Formula; Space group; Case; lab value; Functional; Remark; Volume [Å³ per atom]
Ca1 Sr3 Te4; Cmmm; -; -; SevenNet-0 (machine-learned potential); -; 37
Al2 Cd1 Se2 Te2; C2; -; -; PET-OMat-S (machine-learned potential); -; 30
Al1 Ga4 In2 P7; Imm2; under uniaxial strain of +2% in the [100] direction; -; DFT (r2SCAN); -; 22
C3 Mg2; C2/m; +3% biaxial strain parallel to (100); -; hybrid DFT (HSE06); -; 11
Ag2 Hg1 Se4 Si1; I-42m; -; -; DFT (r2SCAN); -; 26
Ba1 Mg2 N2; P-3m1; at 9 gigapascals; -; DFT (r2SCAN); -; 14
Ni2 P2 Zr1; I4/mmm; -; -; r²SCAN+rVV10; -; 13
Pt2 Ru1 V1; P4/mmm; -; -; SevenNet-l3i5 (machine-learned potential); -; 14
Cu2 Ga1 In1 S1 Se3; Cm; -; -; DFT-PBEsol; -; 22
Ba1 Cu6 Ga3 Sr2; C2/m; -; -; MACE-MPA-0 (machine-learned potential); -; 22
C2 Hf1 Zr2; R-3m; -; -; DFT-PBEsol; -; 15
As1 Ca2 H1; P-3m1; -; -; LAK; -; 26
WC-type MoN; -; -; MoN (P63mc): volume 10.01 Å³/atom (diffraction); PET-OMAD-S (machine-learned potential); -; 10
Ag3 Bi1 O6 Tl2; C2/m; -; -; MACE-MPA-0 (machine-learned potential); -; 18
Ge2 Mg4 Pd1 Pt1; P-6m2; -; -; PET-OMat-S (machine-learned potential); -; 18
Ca1 Fe1 O1 S1; P2₁; +2.4% biaxial strain parallel to (100); unstrained Ca1 Fe1 O1 S1 (P63mc): volume 17.29 Å³/atom (293 K, diffraction); hybrid DFT (HSE06); -; 18
Ag1 F6 Sn1; P-1; +3% biaxial strain parallel to (001); unstrained Ag1 F6 Sn1 (P-1): volume 14.73 Å³/atom (diffraction); DFT-PBEsol; doubtful: two programs disagree under PBEsol; 16
Cu1 Ir2 Zn1; P4mm; under uniaxial strain of +0.75% in the [100] direction; -; DFT (LDA); -; 13
As4 Ga2 In3 Sb1; R3m; at 4.5 gigapascals; -; DFT (r2SCAN); -; 26
Hg4 S3 Se1; I4/mmm; -; -; mBEEF; -; 22
CdO; P63/mmc; -; CdO (Fm-3m): volume 12.95 Å³/atom (diffraction); DFT (LDA); -; 15
Au2 V1; I4/mmm; -; Au2 V1 (Cmcm): volume 15.93 Å³/atom (diffraction); hybrid DFT (HSE06); not the ground state; 17
TaCoAl5; P4/mmm; -; -; HISS; -; 15
F3 Pt1; R-3c; -; -; rMS-RPBEl; doubtful: it relaxed to a cell whose proportions differ from the given one's by over 8%; 15